Calculated properties

monoclinic NThZr<sub>3</sub> [P2<sub>1</sub>], NSP calculation by r²SCAN => average volume per atom 21.4 Å3/atom
tetragonal Ag<sub>7</sub>Al<sub>8</sub>LiO<sub>32</sub>Zn<sub>16</sub> [I-42m] by r2SCANh => average volume per atom 11.9 Å3/atom
SrAu11Tl [C2/m] by r²SCAN => average volume per atom 20.2 Å3/atom
Ba6ZrO8 [Fm-3m] by HSE06 => average volume per atom 20.7 Å3/atom
cubic HfSn [P2<sub>1</sub>3] by r²SCAN => average volume per atom 22.5 Å3/atom; vs experiment: volume = 21.88 Å³/atom (diffraction)
cubic SiTc<sub>2</sub>W [Fm-3m] by r²SCAN => average volume per atom 14.0 Å3/atom
orthorhombic In<sub>9</sub>La<sub>11</sub>Rh<sub>4</sub> [Cmmm] by r2SCAN+rVV10 => average volume per atom 27.3 Å3/atom
tetragonal LuO<sub>32</sub>Ti<sub>7</sub>V<sub>16</sub> [I-42m] by r2SCAN+U => average volume per atom 11.2 Å3/atom
triclinic AgCu<sub>7</sub>P<sub>16</sub> [P1] by r²SCAN => average volume per atom 16.3 Å3/atom
monoclinic Mg<sub>2</sub>NiO<sub>3</sub> [C2/m] by r²SCAN => average volume per atom 9.2 Å3/atom
double perovskite MnO<sub>6</sub>Sr<sub>2</sub>Te [P2<sub>1</sub>/c] by r²SCAN => average volume per atom 12.9 Å3/atom
hexagonal P<sub>12</sub>Ru<sub>19</sub>Sc<sub>5</sub> [P-62m] by r²SCAN => average volume per atom 14.3 Å3/atom
tetragonal Al<sub>9</sub>Tb<sub>2</sub>Zr [P4/mmm] by r²SCAN => average volume per atom 18.4 Å3/atom
monoclinic MgSe<sub>3</sub>Zn<sub>2</sub> [Cc] by HSE06 => average volume per atom 24.2 Å3/atom
tetragonal InKSe<sub>2</sub> [I4/mcm] by r2SCAN+rVV10 => average volume per atom 27.9 Å3/atom; vs experiment: InKSe2 (C2/c): volume = 31.17 Å³/atom (diffraction)
tetragonal Mn<sub>3</sub>Ni [P-4m2] by r²SCAN => average volume per atom 13.1 Å3/atom
triclinic Nb<sub>17</sub>O<sub>36</sub>Ti<sub>6</sub>W [P1] by r2SCAN+U => average volume per atom 13.1 Å3/atom
monoclinic BF<sub>32</sub>H<sub>16</sub>N<sub>15</sub>O<sub>48</sub>Xe<sub>16</sub> [Cm] by r2SCAN+D4 => average volume per atom 14.6 Å3/atom
orthorhombic Ce<sub>4</sub>F<sub>24</sub>Na<sub>4</sub>Rb<sub>7</sub>Sr [Cmm2] by r2SCAN+U => average volume per atom 18.3 Å3/atom
orthorhombic Al<sub>5</sub>Pt<sub>3</sub>Y<sub>2</sub> [Ibam] by r²SCAN => average volume per atom 18.4 Å3/atom
cubic Ge<sub>15</sub>HfO<sub>48</sub>Sr<sub>16</sub> [Fm-3m] by r2SCANh => average volume per atom 11.1 Å3/atom
triclinic Fe<sub>9</sub>O<sub>24</sub>Ti<sub>7</sub> [P1] by r2SCAN+U => average volume per atom 10.5 Å3/atom
tetragonal Cu<sub>2</sub>Ti<sub>3</sub> [P4/nmm] by r²SCAN => average volume per atom 14.8 Å3/atom
triclinic N<sub>48</sub>RuSc<sub>15</sub>W<sub>16</sub> [P1] by r²SCAN => average volume per atom 11.6 Å3/atom
orthorhombic FeGdNi<sub>4</sub> [Cmmm] by r²SCAN => average volume per atom 13.8 Å3/atom
orthorhombic Ca<sub>3</sub>LaPd<sub>4</sub> [Amm2] by r²SCAN => average volume per atom 23.9 Å3/atom
Ag2CuAsS4 [I-42m] by HSE06 => average volume per atom 21.4 Å3/atom
monoclinic ordered GeTe<sub>0.75</sub>S<sub>0.25</sub> [P2/c] by r2SCAN+rVV10 => average volume per atom 25.7 Å3/atom
tetragonal CaNdTe<sub>2</sub> [P4/mmm] by r2SCAN+rVV10 => average volume per atom 31.7 Å3/atom
monoclinic HfLa<sub>2</sub>N<sub>3</sub> [C2/c] by r²SCAN => average volume per atom 17.5 Å3/atom
PtGeAs [P2/m] by r²SCAN => average volume per atom 18.7 Å3/atom
monoclinic LiTe<sub>8</sub>Zr<sub>4</sub> [C2/m] by r²SCAN => average volume per atom 30.5 Å3/atom